DFT results

Experiment gives bulk HfO2 (phase not stated) a smallest direct gap of 5.9 eV. A (100)-oriented surface of orthorhombic hafnia [Pca2_1, no. 29] (10.4 Å film) was studied in PBE, where its computed smallest direct gap equals 4.145 eV.

Experiment gives MgGeN2 (Pna21) a band gap of 4.28 eV (film, optical transmittance). Within vdW-DF-C09, a (11-20)-oriented surface of trigonal magnesium germanium nitride [P3m1, no. 156] (12.8 Å film) is found to have a computed smallest direct gap of 0.630 eV.

A (11-20)-oriented surface of rhombohedral ordered Sn0.25Si0.75 [R3m, no. 160] (6.1 Å film, hydrogen-capped) was studied in RPBE, where its computed smallest direct gap equals 1.557 eV.

A (11-20)-oriented surface of trigonal CGePbSi [P3m1, no. 156] (7.6 Å film) was studied in LDA (remark: doubtful: the gap is so narrow that the bands may be crossed or inverted), where its computed smallest direct gap equals 0.045 eV.

Within HSE06@PBE, monoclinic Hf3S4Se2 [C2/m, no. 12] is found to have a computed smallest direct gap of 1.694 eV.

Measurements on bulk As2O3 (monoclinic, P21/c) find a band gap of 4.0 eV. Within HSE06@PBE, a sheet of claudetite (As2O3) [P21/c] (2 layers) is found to have a computed smallest direct gap of 5.348 eV.

The (10-11) surface of hexagonal-diamond Ge [P63/mmc] (10.7 Å film, hydrogen-capped) was studied in HSE06, where its computed smallest direct gap equals 1.349 eV.

A (11-20)-oriented surface of trigonal ordered CdS0.5Se0.5 [P3m1, no. 156] (6.4 Å film) was studied in PBE+D3(BJ), where its computed smallest direct gap equals 1.851 eV.

Within HSE06, the (11-20) surface of Ge5Si [P3m1] (8.1 Å film, hydrogen-capped) is found to have a computed smallest direct gap of 1.889 eV.

The (11-20) surface of PbSb2O6-type CaSb2O6 [P-31m] (8.0 Å film) was studied in r²SCAN, where its computed smallest direct gap equals 2.363 eV.

The (010) surface of Al5PAs3Sb [Cm] (6.1 Å film) was studied in r²SCAN, where its computed smallest direct gap equals 0.636 eV.

A two-dimensional crystal of monoclinic BiCdClO2 [P2_1/m, no. 11] (1 layer) was studied in PBE0@PBE, where its computed smallest direct gap equals 5.095 eV.

A (11-20)-oriented surface of rhombohedral AlAs2AuLi2 [R3m, no. 160] (8.5 Å film) was studied in revPBE+D3(BJ), where its computed smallest direct gap equals 0.928 eV.

A two-dimensional crystal of monoclinic SSe3SnZr [Cm, no. 8] (1 layer) was studied in r²SCAN+rVV10, where its computed smallest direct gap equals 1.304 eV.

Experiment gives bulk Cu2O (Pn-3m) a band gap of 2.1 eV (298 K). A (111)-oriented surface of cuprite copper(I) oxide (4.9 Å film) was studied in HSE03, where its computed smallest direct gap equals 1.810 eV.

A (11-20)-oriented surface of rhombohedral Al2AsBi [R3m, no. 160] (4.2 Å film) was studied in revPBE, where its computed smallest direct gap equals 1.745 eV.